Calculated properties

When orthorhombic AgCNS (Pnnm, orthorhombic) ((001) in-plane biaxial strain of -1.5%) is calculated with DFT-r2SCAN, the mean atomic volume is 20.1 Å³/atom. In experiments on unstrained AgCNS (Pnnm), the volume is 20.16 Å³/atom (diffraction).
When hexagonal Zn2Mg3Ca3 (P-62m, hexagonal) is calculated with DFT-HSE06, the calculated bandgap is 0.00 eV.
When tetragonal perovskite TiBaO3 is calculated with RPA@r2SCAN, the E_form is -3.36 eV atom⁻¹. Experimentally, it has a formation enthalpy of -1659.8 kJ/mol (298 K).
We ran DFT-r2SCAN on tetragonal Ga2CuAsSe2 (I-4m2, tetragonal) and found that its E_form is -0.52 eV atom⁻¹.
We ran HISS on TaTi2Ru (P4/mmm) and found that its calculated bandgap is 0.00 eV.
We ran OFR2 on trigonal Al2HfTi3C2 (P3m1, trigonal) and found that its density of states N(E) averaged over approximately EF ± 0.2 eV is 0.339 states/eV per atom.
We ran DFT-HSE06 on tetragonal GaW2P (P4mm, tetragonal) and found that its elastic constant C13 is 118.7 GPa, its elastic constant C33 is 235.1 GPa, its elastic constant C44 is 175.4 GPa, its VRH Poisson's ratio is 0.183, its longitudinal sound velocity vl (polycrystalline) is 5.373 km s⁻¹ and its transverse wave speed cT in a polycrystalline solid is 3.346 km s⁻¹.
When tetragonal Rh2AuTi3 (P4/mmm, tetragonal) is calculated with DFT-PBEsol, the transverse wave speed cT in a polycrystalline solid is 2.262 km s⁻¹ and the ΘD (elastic) is 307.4 K.
We ran optB86b-vdW on monoclinic ordered Sn0.5Ge0.5 (C2/m, monoclinic) (remark: doubtful: it includes the strain energy of another functional's geometry) and found that its E_form is 0.10 eV atom⁻¹.
We ran DFT-r2SCAN on Ga2Al3Sb5 (I-4m2) and found that its mean atomic volume is 29.2 Å³/atom.
When MoAg2Cu (I4/mmm) is calculated with MACE-MPA-0 (machine-learned potential), the E_form is 0.63 eV atom⁻¹.
We ran HSEsol on trigonal AgYSeS (P3m1, trigonal) (remark: without LO-TO splitting) and found that its maximum zone-center phonon frequency (no LO-TO splitting) is 335 1/cm.
When CaSnF6 (Fm-3m) is calculated with DFT-PBEsol, the mean atomic volume is 18.8 Å³/atom.
When tetragonal Cu2Sc2Sr3O5Se2 (I4/mmm, tetragonal) is calculated with MACE-MPA-0 (machine-learned potential) (remark: without LO-TO splitting), the maximum zone-center phonon frequency (no LO-TO splitting) is 702 1/cm.
We ran HISS on BaSrZr2O6 (Imm2) (on the lattice of BaSrPb2O6) and found that its calculated smallest valence-to-conduction band gap at the same k-point is 5.771 eV.
We ran WC on cubic AlZnCa (F-43m, cubic) and found that its density of states N(E) averaged over approximately EF ± 0.2 eV is 0.966 states/eV per atom and its average band velocity magnitude at EF is 3.213 10⁵ m/s.